orthorhombic CoCuAg8 (space group Cmmm, no. 65), cell parameters taken from CoCuPt8
functional: r2SCAN
calculated band gap: 0.0 eV

trigonal CsInMo2O8 (space group P-3m1, no. 164), cell parameters taken from RbInMo2O8
functional: DD-RSH-CAM
calculated band gap: 8.3 eV

rhombohedral BeMg2Zn2Te5 (space group R3m, no. 160), uniaxial strain ∥ [1-100]: +2.4%
functional: DSH
calculated band gap: 3.0 eV

NbRh2Al3 (space group P4/mmm), +1% biaxial strain in the (001) plane
functional: HSE06
calculated band gap: 0.0 eV

rhombohedral KGeBi (space group R3m, no. 160), cell parameters taken from KGeSb
functional: PBEsol
remark: doubtful: the gap is so narrow that the bands may be crossed or inverted
calculated band gap: 0.1 eV

tetragonal ZrPdIn5 (space group P4/mmm, no. 123)
functional: HSE06
calculated band gap: 0.0 eV

hexagonal Ag3Al5 (space group P-6m2, no. 187)
functional: WC
calculated band gap: 0.0 eV

Si (space group Pbam)
functional: TPSSh
calculated band gap: 1.5 eV
experiment: Si (diamond structure, Fd-3m): band gap 1.12 eV

monoclinic Mg3Nb2O8 (space group C2/m, no. 12)
functional: HISS
calculated band gap: 6.9 eV

tetragonal ordered In0.5Ga0.5As (space group P4/nmm, no. 129)
functional: HSE06
calculated band gap: 0.0 eV
experiment: In0.5Ga0.5As (alloy): band gap 0.8 eV (polycrystal, 100 K, direct, n = 5e16 to 2.5e18 cm-3, photoconductivity)

tetragonal MgHgZn2Se4 (space group P-4m2, no. 115)
functional: TASK
calculated band gap: 2.0 eV

tetragonal ordered W2.5Mo0.5Si (space group P-4m2, no. 115)
functional: HSE06
calculated band gap: 0.0 eV

cubic MgScCu2 (space group Fm-3m, no. 225)
functional: HSEsol
calculated band gap: 0.0 eV

tetragonal PdPtNi2Ge2 (space group P4mm, no. 99)
functional: HSE12s
calculated band gap: 0.0 eV

GaAl2As3 (space group P3m1), -1% biaxial strain in the (10-10) plane
functional: PBE0-1/3
calculated band gap: 3.1 eV

tetragonal VRhZn (space group P4/nmm, no. 129), ε_biax = -2% in the (001) plane
functional: HSE06
calculated band gap: 0.0 eV

monoclinic Cu2Au2Ag (space group C2/c, no. 15), ε_biax = +1.5% in the (001) plane
functional: HSE03
calculated band gap: 0.0 eV

orthorhombic V3Ti (space group Cmmm, no. 65)
functional: HSE06
calculated band gap: 0.0 eV

tetragonal CuTlI4 (space group I-4, no. 82)
functional: TPSSh
calculated band gap: 1.1 eV

hexagonal HfNbAsP (space group P6_3mc, no. 186)
functional: vdW-DF3-opt1
calculated band gap: 0.0 eV

pyrite-type SnO2 (space group Pa-3)
functional: HSE06
calculated band gap: 2.7 eV
experiment: SnO2 (tetragonal, P42/mnm): band gap 3.54 eV (300 K)

MgZn5Se6 (space group Pmm2)
functional: RS-DDH
calculated band gap: 2.7 eV

FeCu4S4 (space group I-42m)
functional: WC
calculated band gap: 0.0 eV

orthorhombic lead tetrafluoride (PbF4) (space group Fdd2, no. 43), cell parameters taken from ZrF4
functional: HSE06
calculated band gap: 3.6 eV

monoclinic YAgSn2S4 (space group P2/m, no. 10)
functional: HSE06
calculated band gap: 1.1 eV

Sr2Y (space group I4/mmm)
functional: HISS
calculated band gap: 0.0 eV

orthorhombic Ga3SbN2 (space group Cmc2_1, no. 36)
functional: HSE06
calculated band gap: 1.3 eV

monoclinic indium vanadate (InVO4) (space group P2/c, no. 13), cell parameters taken from InTaO4
functional: GW (G0W0@r²SCAN)
calculated band gap: 2.8 eV

thortveitite-type scandium pyrogermanate (space group C2/m, no. 12), (100) biaxial strain, ε∥ = +3%, ε⊥ = 0
functional: r2SCAN
calculated band gap: 4.7 eV

rhombohedral AgAuTlBiCl6 (space group R3, no. 146)
functional: PBE0
calculated band gap: 4.0 eV

cubic ordered Ga0.25Al0.75N (space group P-43m, no. 215), (111) biaxial strain, ε∥ = +1.5%, ε⊥ = 0
functional: TASK
calculated band gap: 4.5 eV
experiment: Ga0.25Al0.75N (alloy, wurtzite, P63mc): band gap 5.25 eV (film, 300 K, deep-UV photoluminescence)

orthorhombic SnGeC (space group F222, no. 22)
functional: HSE06
calculated band gap: 0.0 eV